Computed values

Q: What does r2SCAN+rVV10 give for Mo$_7$RhSe$_{16}$ (#1)?
A: The average volume per atom is 20.8 Å3/atom.

Q: What does r2SCAN+U give for Mo$_5$Fe$_5$Sr$_9$NaO$_{30}$ (#82)?
A: The average volume per atom is 12.3 Å3/atom.

Q: What does r²SCAN give for VScGe (#139) (spin-unpolarized)?
A: The average volume per atom is 17.0 Å3/atom.

Task: estimate the r²SCAN result for Al$_{31}$Au (#221).
Answer: average volume per atom 16.1 Å3/atom

Q: What does r²SCAN give for Sc4CN (P2/m)?
A: The average volume per atom is 17.0 Å3/atom.

Task: estimate the r²SCAN result for Zn$_9$Cu$_2$Sc (#141).
Answer: average volume per atom 14.3 Å3/atom

Q: What does r²SCAN give for Nb3Al2 (P4/mbm)?
A: The average volume per atom is 17.1 Å3/atom.

Task: estimate the r²SCAN result for Pd3Tl2Se2 (R-3m).
Answer: average volume per atom 21.2 Å3/atom

Task: estimate the r²SCAN result for FeNi3Be2 (P4/mmm).
Answer: average volume per atom 9.5 Å3/atom

Task: estimate the r²SCAN result for Pb$_7$Cu$_8$IrHo$_8$ (#42) (spin-unpolarized).
Answer: average volume per atom 21.6 Å3/atom

Q: What does r2SCAN+U give for Nb$_8$MnCo$_7$La$_8$Ca$_8$O$_{48}$ (#1)?
A: The average volume per atom is 12.5 Å3/atom.

Task: estimate the r2SCAN+rVV10 result for K2LiAlP2 (Ibam).
Answer: average volume per atom 22.6 Å3/atom

Q: What does r²SCAN give for AgCuZnSiTe4 (I-4)?
A: The average volume per atom is 28.2 Å3/atom.

Task: estimate the r2SCAN+rVV10 result for InY$_2$Se (#63).
Answer: average volume per atom 25.8 Å3/atom

Task: estimate the r2SCAN+rVV10 result for Al$_2$SrSb$_2$O$_7$ (#148).
Answer: average volume per atom 15.8 Å3/atom

Task: estimate the GGA-PBEsol result for BaHfB$_2$O$_6$ (#167).
Answer: average volume per atom 12.9 Å3/atom
When BaHfB2O6 (R3c) is measured, the volume is 13.00 Å³/atom (295 K, diffraction).